Computed values

According to DFT (PBEsol), the CaIr2O6 (10-11) surface [P-31m] (9.9 Å slab) has a computed band-gap energy of 0.00 eV.
According to WC, Mn8Fe3NiAs4 [P-43m] (remark: doubtful) has a computed band-gap energy of 0.00 eV.
At the DFT (PBEsol) level, the EuPdGe3 (1 0 0) surface [I4mm] (4.4 Å slab) shows a computed band-gap energy of 0.00 eV.
In the lab, SnO2 (rutile, P42/mnm) shows a band gap of 3.6 eV (single crystal). At the DFT-LDA level, SnO2 [P6222] shows a computed band-gap energy of 1.92 eV.
According to DFT (PBEsol), the Ti3VFe4 (1 1 0) surface [P4/mmm] (10.2 Å slab) has a computed band-gap energy of 0.00 eV.
Measurements on bulk AsP (alloy, Cmce) find a band gap of 0.23 eV (FTIR absorption). According to HISS, a two-dimensional (2D) nanosheet of AsP [P3m1] (layer count 2) has a computed band-gap energy of 1.87 eV.
According to DFT (PBEsol), the Sc2O (11-20) surface [P-3m1] (4.8 Å slab) has a computed band-gap energy of 0.00 eV.
According to HISS, the CaGa2Sn (0 0 1) surface [Pnma] (11.3 Å slab) has a computed band-gap energy of 0.00 eV.